* K (Im-3m): r2SCAN+D4 volume 75 Å³/atom; vs observed: volume = 75.62 Å³/atom (diffraction)
* Ni2InSb (Pmn21), -3% uniaxial strain along [001]: PBEsol lattice constant a 3.894 Å, lattice constant b 6.152 Å, lattice constant c 5.314 Å, density 9.236 g/cm³, mean distance to the nearest neighbour 2.568 Å, shortest distance from Sb to its first shell of neighbours 2.530 Å
* Sb₂WO₆ (Aea2, No. 41), +3% biaxial strain parallel to (010): MACE-MPA-0 (machine-learned potential) (remark: doubtful: it relaxed to a cell whose proportions differ from the given one's by over 8%) energy relative to the unstrained cell 8.404 meV/atom, mean in-plane stress, positive in tension 2.668 GPa
* B3N2As (P-6m2), on the lattice of B3N2P: vdW-DF calculated band gap 0.0 eV
* Ag6InSi (P4/mmm): LDA density of states within about 0.2 eV of the Fermi level 0.266 states/eV per atom
* InSbSe₂Te (R3m, No. 160): PET-OMAD-S+D3(BJ) (machine-learned potential) elastic constant C44 18.47 GPa
* SnGeSiN₄ (Pm, No. 6), -1% uniaxial deformation along [100]: PET-OMat-S+D3(BJ) (machine-learned potential) volume 13 Å³/atom
* ordered Cs₀.₅Rb₀.₅Br (P4/mmm, No. 123): PBEsol density 4.322 g/cm³, mean distance to the nearest neighbour 3.614 Å, lattice constant a 5.902 Å, lattice constant c 4.171 Å, mean distance from the Br site to its 8 nearest neighbours 3.614 Å
* SrCaTi2O6 (Fm-3m): rSCAN mean electron mass 0.59 m_e
* Ru₃Ir (Pmm2, No. 25), +4.5% biaxial strain parallel to (001): PBE longest distance from Ir to its first shell of neighbours 2.851 Å, strain normal to the (001) plane -2.536 %
* InN (F-43m), -2.4% biaxial strain in the (001) plane: rSCAN lowest optical phonon at the zone centre (negative if imaginary) 460.4 cm⁻¹
* WMoS2Se2, sheet, +2.25% biaxial strain in its plane: PBE hole mass (harmonic mean over directions) 1.874 m_e, energy relative to the unstrained cell 14.40 meV/atom, mean in-plane stress, positive in tension 3.211 N/m